| Formula | Space group | Case | Functional | Calculated smallest direct gap [eV] | experimental value |
|---|---|---|---|---|---|
| WMoS₂Se₂ | P3m1 | (0001) plane strained biaxially by -3.6%, remaining dimensions unchanged | PBE+D3(BJ) | 0.674 | WMoS2Se2 (alloy, P63/mmc): optical gap = 1.74 eV (nanostructure, UV-Vis absorbance) |
| cubic LAO | - | (111) biaxial strain, ε = +2% | HSE03 | 4.559 | unstrained LaAlO3 (R-3c): band gap = 5.6 eV (single crystal, optical measurement) |